tetragonal KMgAsO4 [I-4] by r2SCAN -> cell volume per atom 17.6 Å³/atom
AuCd-type MoIr by r2SCAN+SOC -> cell volume per atom 14.7 Å³/atom [expt.: volume 14.64 Å³/atom (diffraction)]
tetragonal CS2 [P42/mnm], under 3 GPa pressure by rev-vdW-DF2 -> cell volume per atom 21.0 Å³/atom
rhombohedral Pt2AgIn4 [R-3m] by r2SCAN -> mass per unit volume 10.31 g cm⁻³, nearest-neighbor distance averaged over all atoms 2.745 Å, lattice parameter along the a axis 4.344 Å, c lattice constant 28.31 Å, ⟨dNN⟩ (Pt site, 8-fold coordination) 2.762 Å
rhombohedral CGa4Cl6O [R3m], under 1 GPa pressure by r2SCAN+D3(BJ) -> cell volume per atom 23.9 Å³/atom
Mg3Zn3S4Se2 [P3m1], +2% uniaxial strain along [1-100] by r2SCAN -> cell volume per atom 22.3 Å³/atom
ZrHfSnSe6 [P3m1] by r2SCAN+rVV10 -> formation energy -1.19 eV per atom
orthorhombic Cs2ZnSi [Cmcm], -2% biaxial strain parallel to (001) by HSEsol+SOC -> theoretical band gap 0.99 eV